Computed values

1. monoclinic tungstia (P21/c, No. 14): HISS volume 13.5 Å3/atom [experimental value: WO3 (P4/nmm): volume 13.83 Å³/atom (diffraction)]
2. orthorhombic silicon(IV) sulfide (Ibam, No. 72): DFT (LDA) (remark: doubtful: it relaxed to a cell whose proportions differ from the given one's by over 8%) E_form -0.74 eV atom⁻¹ [experimental value: formation enthalpy -250.6 kJ/mol (298 K)]